Computed values

DFT (PBEsol) gives Fe₂Ir₃RhPt₃ in Cm (remark: not the ground state) a mean atomic volume of 13.8 Å³ per atom.

DFT (r2SCAN) gives HfGeSi2O8 in Cmm2 a mean atomic volume of 9.3 Å³ per atom.

DFT (r2SCAN) predicts that Mg₂Pt₃Si in R3̄m has a mean atomic volume of 16.0 Å³ per atom.

hybrid DFT (HSE06) predicts that Hg₂AlGa₃Se₄Te₄ in C2 has a mean atomic volume of 29.6 Å³ per atom.

MACE-MPA-0 (machine-learned potential) gives NiV₂Se₄ in P1̄ a mean atomic volume of 17.7 Å³ per atom. As measured, NiV2Se4 (C2/m) has a volume of 17.41 Å³/atom (diffraction).

DFT (PBEsol) predicts that NaMnCl3 in R-3 has a mean atomic volume of 22.7 Å³ per atom. In the lab, it shows a volume of 23.36 Å³/atom (diffraction).

rVV10 predicts that ZrSeTe in P2₁/m has a mean atomic volume of 29.2 Å³ per atom.

MACE-MPA-0+D3(BJ) (machine-learned potential) gives LaLuO3 in P3m1 a mean atomic volume of 14.3 Å³ per atom.